In2PSb (P-4m2) was studied in GGA-PBEsol, where its lattice constant a equals 4.377 Å, its lattice constant c equals 6.201 Å, its density equals 5.345 g/cm³ and its mean distance to the nearest neighbour equals 2.639 Å.

ordered AlAs$_{0.5}$Sb$_{0.5}$ (R3m, #160) was studied in PBEsol+D3(BJ), where its hole mass (harmonic mean over directions) equals 0.209 m_e.

TiWRu$_2$ (P4/mmm, #123) was studied in WC, where its density of states within about 0.2 eV of the Fermi level equals 0.726 states/eV per atom and its mean Fermi velocity equals 4.498 10⁵ m/s.

Within DFT-LDA, ordered PbZr$_{0.5}$Hf$_{0.5}$O$_3$ (R3m, #160) (under uniaxial strain of +0.8% in the [0001] direction) is found to have a hole mass (harmonic mean over directions) of 0.746 m_e, an energy relative to the unstrained cell of 0.451 meV/atom and a uniaxial stress, positive in tension of 1.246 GPa.

Within GGA-PBE, ordered Hf$_{0.5}$Zr$_{0.5}$SiO$_4$ (I$\bar{4}$m2, #119) (remark: without LO-TO splitting) is found to have a highest zone-center phonon frequency of 980 cm-1. In experiments on Hf0.5Zr0.5SiO4 (alloy, I41/amd), the highest zone-centre phonon is 1014 cm⁻¹ (Raman spectroscopy).

Within GGA-PBEsol, BiLuAl$_2$O$_6$ (I$\bar{4}$2m, #121) (at 4 gigapascals) is found to have a lattice constant a of 5.185 Å, a lattice constant c of 7.489 Å, a density of 8.808 g/cm³, a mean distance to the nearest neighbour of 1.971 Å and a mean distance from the Lu site to its 4 nearest neighbours of 2.273 Å.

Within GW (G₀W₀@PBE), MgO (Fm$\bar{3}$m, #225) (at 5 gigapascals) is found to have a calculated smallest direct gap of 7.540 eV. As measured, MgO (rock-salt, Fm-3m) at ambient pressure has a band gap of 7.8 eV (approximate).

ordered Mg$_{0.5}$Zn$_{0.5}$O (Pmn2$_1$, #31) was studied in GGA-PBE, where its lattice constant a equals 3.299 Å, its lattice constant b equals 11.38 Å, its lattice constant c equals 5.227 Å, its density equals 4.120 g/cm³, its mean distance to the nearest neighbour equals 1.991 Å and its shortest distance from O to its first shell of neighbours equals 1.980 Å.

Within HSE, ordered CuIn$_{0.5}$Ga$_{0.5}$O$_2$ (P$\bar{3}$m1, #164) (biaxially strained by +2.4% in the (0001) plane) is found to have a calculated band gap of 1.6 eV.

Within MACE-MPA-0 (machine-learned potential), Be$_4$ReGa (F$\bar{4}$3m, #216) is found to have a volume of 10 Å³/atom.

AgCuIn$_4$ (I422, #97) ([001] axis strained by +3%, remaining dimensions unchanged) was studied in r²SCAN, where its density of states within about 0.2 eV of the Fermi level equals 0.390 states/eV per atom and its uniaxial stress, positive in tension equals 1.863 GPa.

Within GFN1-xTB (tight binding), wurtzite InAs (P6$_3$mc, #186) is found to have a bulk modulus of 53 GPa. Experimentally, InAs (F-43m) has a bulk modulus of 58 GPa.

Within GGA-PBE, ε-Fe (under uniaxial strain of -1.5% in the [11$\bar{2}$0] direction) (remark: doubtful) is found to have a volume of 10 Å³/atom. Experiment gives unstrained Fe (Im-3m) a volume of 11.70 Å³/atom (8 K, diffraction).

Within WC, beta1-Ni$_3$Si (biaxially strained by +1% in the (001) plane) is found to have a mean Fermi velocity of 1.682 10⁵ m/s.

CuZrO$_3$ (R3, #146) was studied in GGA-PBEsol (remark: not the ground state), where its volume equals 11 Å³/atom.

Within GGA-PBEsol, Pb$_3$CdSeTe$_3$ (Pmmm, #47) (under uniaxial strain of -1.2% in the [010] direction) is found to have a lattice constant a of 4.417 Å, a lattice constant b of 6.230 Å, a lattice constant c of 8.792 Å, a density of 8.207 g/cm³, a mean distance to the nearest neighbour of 3.050 Å and a shortest distance from Pb to its first shell of neighbours of 3.048 Å.

Within GGA-PBEsol, SmCa (P4/mmm, #123) is found to have a formation energy of 0.1 eV/atom.

VNb2CN2 (C2/m) (at 8 GPa) was studied in GGA-PBE, where its volume equals 10 Å³/atom.

alpha-Mg$_3$Bi$_2$ (P$\bar{3}$m1, #164) was studied in PET-OMat-S (machine-learned potential), where its bulk modulus equals 39 GPa. Experiment gives Mg3Bi2 (P-3m1) a bulk modulus of 37 GPa (trigonal CaAl2Si2-type, 300 K, equation of state fit to powder XRD).

Within PW91, Pb$_3$Se$_2$Te (P$\bar{3}$m1, #164) (biaxially strained by +0.75% in the (0001) plane) is found to have a calculated smallest direct gap of 0.559 eV.

Hf$_6$CN$_3$ (Pm, #6) (biaxially strained by +0.75% in the (100) plane) was studied in PET-OMAD-S (machine-learned potential), where its energy relative to the unstrained cell equals 2.068 meV/atom and its mean in-plane stress, positive in tension equals 3.130 GPa.

CoNiIn$_2$ (P4/mmm, #123) (biaxially strained by -2.4% in the (001) plane) was studied in DFT-LDA, where its density of states within about 0.2 eV of the Fermi level equals 0.614 states/eV per atom, its mean Fermi velocity equals 4.124 10⁵ m/s, its spin polarisation near the Fermi level equals 9.63 %, its largest spin moment on one atom equals 0.302 μB, its energy relative to the unstrained cell equals 5.259 meV/atom and its mean in-plane stress, positive in tension equals -2.246 GPa.

P$_4$As (I4/mmm, #139) was studied in AM05, where its calculated band gap equals 0.0 eV.

Within rSCAN, TiNi (P4/nmm, #129) (at 7.5 gigapascals) (remark: doubtful: it includes the strain energy of another functional's geometry) is found to have an enthalpy relative to the P-6m2 structure of -252.1 meV/atom.

Sb$_2$Te$_3$ (R$\bar{3}$m, #166) (under uniaxial strain of +1.5% in the [11$\bar{2}$0] direction) was studied in PET-OMAD-S+D3(BJ) (machine-learned potential), where its volume equals 30 Å³/atom. Measurements on unstrained Sb2Te3 (R-3m) find a volume of 31.97 Å³/atom (302 K, diffraction).

SiI$_4$ (P$\bar{4}$3m, #215) was studied in rev-vdW-DF2, where its lowest optical phonon at the zone centre (negative if imaginary) equals 42.79 cm⁻¹.

NiAgAl$_3$ (P3m1, #156) (biaxially strained by +2.4% in the (0001) plane) was studied in r2SCAN+rVV10, where its volume equals 16 Å³/atom.

Within MS2, InGa3Al2P6 (P-4m2) is found to have a calculated smallest direct gap of 1.764 eV.

Rh$_6$PbGe (P$\bar{6}$m2, #187) was studied in SevenNet-l3i5 (machine-learned potential), where its volume equals 15 Å³/atom.

Within GGA-PBEsol, MgZnGe2O6 (R3) (+2.4% uniaxial strain along [11-20]) is found to have an energy relative to the unstrained cell of 4.576 meV/atom and a uniaxial stress, positive in tension of 6.468 GPa.

ordered Sc$_{0.875}$In$_{0.125}$N (C2/m, #12) (biaxially strained by -1% in the (010) plane) was studied in GGA-PBEsol, where its hole mass (harmonic mean over directions) equals 0.379 m_e.

Within GGA-PBE, Fe$_2$Mo (P6$_3$/mmc, #194) (remark: doubtful: it includes the strain energy of another functional's geometry) is found to have a formation energy of 0.0 eV/atom.